First-principles data

compound	space group	case	method	remark	result	experimental value
CsIF6	R-3	-	DFT-PBEsol	-	atomic volume 20 Å³ per atom	-
Fe2CrCSn	P4/mmm	uniaxial [001] strain of +3%, laterally clamped	hybrid DFT (HSE06)	-	average DOS within approximately ±0.2 eV of the Fermi level 0.273 states/eV per atom; spin polarization ratio near the Fermi energy 19.00 %; highest spin moment of any atom 3.352 Bohr magnetons	-
HfWGa4	F-43m	-	DFT-PBEsol	-	average DOS within approximately ±0.2 eV of the Fermi level 0.653 states/eV per atom; Voigt–Reuss–Hill shear modulus 27.10 GPa; E_VRH 76.41 GPa; second-order elastic constant C11 176.9 GPa; second-order elastic constant C12 122.8 GPa; second-order elastic constant C44 27.16 GPa	-
IrAuSn4	P4/mmm	-	DFT (r2SCAN)	-	ΔHf -0.2 eV/atom	-
KRbH2F4	I422	-	DFT (LDA)	-	minimum optical phonon frequency ω_min at the Γ point (imaginary modes negative) 83.27 1/cm; average electronic part of the relative permittivity 2.059; orientationally averaged refractive index in the long-wavelength limit 1.435; double refraction (ne − no) -0.016	-
InAl3AsSb3	Cm	-	DFT-PBEsol	-	minimum optical phonon frequency ω_min at the Γ point (imaginary modes negative) 36.06 1/cm	-
Tl4SiGe3P4	Cm	-	DFT-PBEsol	-	ΔHf 0.2 eV/atom	-
Ca2LaInN	P4/mmm	-	hybrid DFT (HSE06)	-	computed band gap Eg 0.0 eV	-
Cu7P	Fm-3m	-	PET-MAD-S 1.6 (machine-learned potential)	-	longitudinal acoustic velocity (polycrystalline average) 4.921 km s⁻¹; transverse elastic wave velocity in the polycrystal 2.357 km s⁻¹; Debye temperature ΘD from the average sound velocity 348.3 K	-
F	Fmmm	-	rVV10	doubtful: two programs disagree under rVV10	atomic volume 14 Å³ per atom	-
CdPbTeO6	P312	-	hybrid DFT (HSE06)	-	atomic volume 13 Å³ per atom	-
YNbO4	P2/c	-	PET-OMAD-S (machine-learned potential)	-	atomic volume 12 Å³ per atom	YNbO4 (C2/c): volume = 12.36 Å³/atom (diffraction)
CdNiC2O6	R-3	-2% biaxial strain in the (0001) plane	DFT-PBEsol	-	minimum optical phonon frequency ω_min at the Γ point (imaginary modes negative) 134.2 1/cm	-
TaTiW4Mo2	P-4m2	-	DFT-PBEsol	-	computed band gap Eg 0.0 eV	-
In3N2P	P3m1	+2% uniaxial strain along [11-20]	SevenNet-0 (machine-learned potential)	-	strain energy 1.874 meV/atom; uniaxial stress σ (positive in tension) 1.588 GPa	-
Cs2Au2Se3S	Amm2	-	PET-OMat-S (machine-learned potential)	without LO-TO splitting	highest optical phonon frequency at Γ 293 1/cm	-
CaPdF5	C2/c	-	vdW-DF2	-	ΔHf -2.7 eV/atom	-
ZrHf3C4	Cmmm	-	DFT (r2SCAN)	-	dimensionless electron–phonon coupling λel-ph 0.193; electronic mean free path at room temperature 22.47 nm	-
BaSrTlTaO6	F-43m	-	MACE-MPA-0+D3(BJ) (machine-learned potential)	-	highest Γ-point phonon frequency of the simulation cell 780.2 1/cm	-
Ba3Ca3Bi2SbH3	R32	-	B1WC	-	alloy formation enthalpy from the P-6m2 parent compounds BaCaBiH and BaCaSbH 0.471 meV/atom	-
Au2Cu2SnSb	I4mm	+2% biaxial strain in the (001) plane, other dimensions held	DFT-PBEsol	doubtful	strain energy 8.745 meV/atom	-
Sr6AsN	C2/m	uniaxial strain ∥ [100]: -1%	DFT (r2SCAN)	-	lattice parameter a 7.295 angstrom; length of lattice vector b 13.01 angstrom; c lattice constant 7.048 angstrom; ρ 3.194 g/cm³; average distance from each atom to its closest neighbor 2.713 angstrom; shortest N–X distance (X in the first shell) 2.650 angstrom	-
SnGe3C2	P3m1	under 7.5 GPa	PET-MAD-S 1.6 (machine-learned potential)	-	atomic volume 16 Å³ per atom	-
Zn4SSe3	Pmmm	-	DFT-PBEsol	-	ΔHf -0.4 eV/atom	-